First-principles data

Q: What does DFT-PBEsol give for Lu2InGaO6 (space group P-6m2, no. 187) (remark: doubtful)?
A: The directionally averaged hole effective mass (harmonic mean) is 1.222 mₑ.

Task: estimate the DFT-PBE result for TiSiC2 (space group P6_3mc, no. 186) (remark: without LO-TO splitting).
Answer: highest Γ-point phonon frequency 782 cm⁻¹

Q: What does mBJ give for Ag3VO4 (silver orthovanadate) (space group P-1, no. 2) (+3% isotropic strain within the (001) plane)?
A: The directionally averaged hole effective mass (harmonic mean) is 1.455 mₑ.

Q: What does PBE+D3(BJ) give for FeNbS4 (space group P-6m2, no. 187)?
A: The cell volume per atom is 17.2 Å3/atom.

Q: What does PET-OMat-S (machine-learned potential) give for MnCr2TiO6 (space group R3, no. 146)?
A: The K_0 is 174 GPa.

Task: estimate the revTPSS result for NiAs-type chromium monoantimonide.
Answer: cell volume per atom 19.6 Å3/atom
In experiments on CrSb (P63/mmc), the volume is 19.88 Å³/atom (diffraction).

Task: estimate the PET-MAD-S 1.6 (machine-learned potential) result for ZrTi3N4 (space group C2/m, no. 12) (uniaxial strain ∥ [001]: +0.75%).
Answer: cell volume per atom 10.3 Å3/atom

Q: What does DFT-PBEsol give for ZrGeSi2O8 (space group C2) (-4.5% biaxial strain in the (100) plane, other dimensions held)?
A: The electron effective mass m* is 0.65 mₑ.

Task: estimate the DFT-PBE result for Ni6HgSn (space group R-3m, no. 166) (remark: doubtful).
Answer: density of states within about 0.2 eV of the Fermi energy 0.848 states/eV per atom

Task: estimate the PET-MAD-S 1.6 (machine-learned potential) result for TaTi3Si4 (space group Pmmm, no. 47) (+4.5% isotropic strain within the (001) plane).
Answer: strain energy E_s 36.73 meV/atom and mean in-plane stress (negative in compression) 8.230 GPa

Q: What does rev-vdW-DF2 give for W2S3Se (space group P-6m2, no. 187) (at the lattice parameters of Zr2S3Se)?
A: The mean NN distance is 2.543 Å and the avg. NN distance at the W site (6 neighbors) is 2.552 Å.

Task: estimate the DFT-PBEsol result for MgCdZn4S6 (space group R3m, no. 160).
Answer: cell volume per atom 21.1 Å3/atom